Computed values

r²SCAN gives BaSc2TiReRuGe (#129) a net magnetization of 0.00 Bohr magnetons per atom.
r²SCAN predicts that Cu3Au-type VPt3 has a net magnetization of 0.34 Bohr magnetons per atom. In the lab, VPt3 (Pm-3m) shows a saturation moment per atom of 0.025 μB (4.2 K, high-field magnetization to 150 kOe).
r²SCAN+rVV10 gives BiAs3O6 (P-3) a net magnetization of 0.00 Bohr magnetons per atom.
r²SCAN+rVV10 gives GaAlS3 (#160) a calculated energy band gap of 2.69 eV.
r²SCAN gives the CsSrCaLaMg8Al8N16(210) surface (#82) a valence band maximum below the vacuum level of 2.87 eV.
HSE06 gives GeSb2O6 (#149) a calculated direct band gap of 3.25 eV.
r²SCAN predicts that BaSrO2 (P4/mmm) has a volume per atom of 19.4 Å³ per atom.
r²SCAN predicts that KNbO3 (#221) has a shear modulus G of 125 GPa and a Young's modulus (Y) of 310 GPa.